Computed values

crystal  symmetry  case  method  remark  result  experimental value
PSi  -  free-standing 2D crystal, biaxial in-plane strain ε = +1%  PET-OMat-S (machine-learned potential)  -  ΔE vs. the undeformed cell 1.951 meV per atom; avg. in-plane σ2D (tension > 0) 1.008 N/m  -
Al4HgMgO8  #216  -  GGA-PBEsol  -  cell volume per atom 10.2 Å3/atom  -
LiNaNb2O6  #146  -  MACE-MPA-0 (machine-learned potential)  -  formation energy from the elements -2.60 eV/atom  -
P2SnZn  #43  I-4-type ordering  PW91  doubtful: it includes the strain energy of another functional's geometry  energy difference ΔE with respect to the I-42d ordered configuration 0.007 meV per atom  -
hexagonal NiSe  #194  -2% equibiaxial strain in (11-20)  GGA-PBE  -  density of states within about 0.2 eV of the Fermi energy 0.599 states/eV per atom  -
α-P2Zn3  -  -  GGA-PBEsol  -  lattice parameter along the a axis 7.986 Å; c-axis lattice parameter 11.22 Å; mass per unit volume 4.790 g/cc; mean distance to the closest neighbouring atom 2.342 Å; smallest first-neighbour distance of phosphorus 2.316 Å; longest P bond length in the first coordination shell 2.555 Å  a = 8.1, c = 11.45 Å (tetragonal), density 4.54 g/cm³ (tetragonal, X-ray)
CoNi4Pd2Pt  #99  -  r2SCAN meta-GGA  -  cell volume per atom 12.4 Å3/atom  -
F6LiMoRb2  #225  -  HSE06@PBE  -  largest single-site spin moment (m_max) 2.443 Bohr magnetons  -
MoNi2  #194  -  RPBE  -  density of states within about 0.4 eV of the Fermi energy 1.459 states/eV per atom  -
CdSeTeZn  #156  -  GGA-PBE  -  lowest optical-branch frequency at the BZ center (negative for an imaginary mode) 60.03 1/cm  -
AlB2-type YB2  P6/mmm  +1.5% uniaxial strain along [1-100]  GGA-PBEsol  -  density of states within about 0.2 eV of the Fermi energy 0.319 states/eV per atom; mean Fermi speed 6.117 10⁵ m/s; ΔE vs. the undeformed cell 2.746 meV per atom; uniaxial tensile stress (negative in compression) 5.246 GPa  -
Cu7In4Ni  #164  at 4 GPa  r2SCAN meta-GGA  -  lattice parameter along the a axis 4.275 Å; c-axis lattice parameter 10.73 Å; mass per unit volume 9.416 g/cc; mean distance to the closest neighbouring atom 2.602 Å; smallest first-neighbour distance of copper 2.573 Å; longest Cu bond length in the first coordination shell 3.056 Å  -
Al6CuNi4Pt  #6  +0.5% strain applied along the [010] axis  AM05  -  density of states within about 0.4 eV of the Fermi energy 0.329 states/eV per atom  -
Al2BaO6Ti  #155  -  rigid-ion Morse (force field)  without LO-TO splitting  maximum zone-center phonon frequency (no LO-TO splitting) 847 1/cm  -
Nb3Sb  #223  -  GGA-PBE  -  mass per unit volume 8.973 g/cc; mean distance to the closest neighbouring atom 2.724 Å; lattice parameter along the a axis 5.292 Å; mean distance between the niobium site and the 14 closest atoms 3.075 Å  density 9.126 g/cm³ (β-W), a = 5.26 Å (A15)
GeTiV  #62  -  GGA-PBE  -  magnetization M 0.00 μ_B/atom  -
C8Si7Sn  #8  -  GGA-PBE  -  cell volume per atom 11.2 Å3/atom  -
LuScSe8Ta2  #8  +1.5% equibiaxial strain in (010)  GGA-PBE  -  longest Se bond length in the first coordination shell 2.912 Å; out-of-plane strain ε⊥ for the (010) orientation -0.922 %  -
FeNi6Pt  #225  -  GGA-PBEsol  -  formation energy from the elements -0.06 eV/atom  -
Ge2NbSi2Ti3  #47  +2.25% strain applied along the [010] axis  GGA-PBEsol  doubtful: the k-mesh, or the interpolation on it, may be too coarse  density of states within about 0.2 eV of the Fermi energy 0.621 states/eV per atom  -
β-Mg2P2O7  C2/m  +1.6% biaxial strain in the (001) plane  GGA-PBEsol  -  cell volume per atom 10.9 Å3/atom  unstrained Mg2P2O7 (C2/m): volume 10.69 Å³/atom (diffraction)
B1 PbS  -  -  GGA-PBEsol  -  cell volume per atom 25.7 Å3/atom  volume 26.15 Å³/atom (diffraction)
AlGaN2  #160  +2% equibiaxial strain in (0001)  DFT-LDA  -  lowest optical-branch frequency at the BZ center (negative for an imaginary mode) 182.7 1/cm  -
GaGeInSe4  #119  -  GGA-PBEsol  -  computed bandgap energy 0.00 eV  -
wurtzite GeSi  #186  -  B3LYP  -  computed bandgap energy 1.58 eV  Si0.5Ge0.5 (alloy, amorphous): optical gap 1.45 eV (film, hydrogenated a-Si,Ge:H, about 50 at.% Ge, glow discharge, Tauc plot)
Al3C4Ti3  #156  constrained to the Hf3Ti3C4 lattice  GGA-PBEsol  -  density of states within about 0.2 eV of the Fermi energy 0.580 states/eV per atom  -
GeMgSc  #194  -  r2SCAN meta-GGA  -  formation energy from the elements -0.52 eV/atom  -
MgN2Si  #156  -  PBE+D3(BJ)  -  computed bandgap energy 1.60 eV  MgN2Si (wurtzite-type superstructure, orthorhombic, Pna21): band gap 5.6 eV (powder, X-ray absorption and emission spectroscopy)
FeVO3  R3c  -  GGA-PBEsol  -  DOS spin polarization near EF -99.16 %; largest single-site spin moment (m_max) 3.343 Bohr magnetons  -
Mg3N2O8  P21/c  +2% uniaxial strain along [001], other dimensions held  PBE+D3  -  electron effective mass m* 0.49 m_0  -
O6RbScTi2  #121  at 10 GPa  r2SCAN meta-GGA  -  mh* (harmonic average over directions) 1.089 m_0  -
S2Zr  -  free-standing 2D crystal, constrained to the SnS2 lattice  WC  -  computed Eg^dir 1.637 eV  -